Volume: calculated and measured

Si2C2H3Cl5 (P-1). Calculations give 16.06 Å³/atom with DFT-LDA, 19.84 Å³/atom with HSE06+D3 and 20.21 Å³/atom with r2SCAN meta-GGA. Experiment gives 18.94 Å³/atom (293 K, diffraction).

CaZnSi2O6 (C2/c). Calculations give 12.45 Å³/atom with r2SCAN meta-GGA. Experiment gives 11.18 Å³/atom (diffraction) and 11.10 Å³/atom (298 K, diffraction).

C6H9ClN2O6P2 (P-1). Calculations give 10.04 Å³/atom with r2SCAN+rVV10. Experiment gives 10.31 Å³/atom (100 K, diffraction).

HoSF (P4/nmm). Calculations give 15.68 Å³/atom with DFT (PBEsol), 15.89 Å³/atom with r2SCAN meta-GGA and 16.15 Å³/atom with DFT (PBE). In the lab it is 16.11 Å³/atom (diffraction).

Cr2SiO4 (Fddd). Calculations give 11.12 Å³/atom with PBE0, 11.14 Å³/atom with HSE06 hybrid DFT and 10.85 Å³/atom with SCAN. Experiment gives 10.89 Å³/atom (diffraction) and 10.89 Å³/atom (diffraction).

C5H2N4 (Pca21). Calculations give 11.7 Å³/atom with r2SCAN+rVV10. Measurements give 12.49 Å³/atom (295 K, diffraction).

PbI2 (P3m1). Calculations give 49.5 Å³/atom with DFT (PBE). In the lab it is 41.84 Å³/atom (diffraction).

Sr3MoN4 (Pbca). Calculations give 18.46 Å³/atom with r2SCAN meta-GGA and 18.41 Å³/atom with HSE06 hybrid DFT. Measurements give 18.28 Å³/atom (diffraction).